Task: estimate the hybrid DFT (HSE06) result for BaSe3 [P-421m].
Answer: computed band-gap energy 1.9 eV
Experiment gives it a band gap of 1.6 eV (powder, optical absorption edge).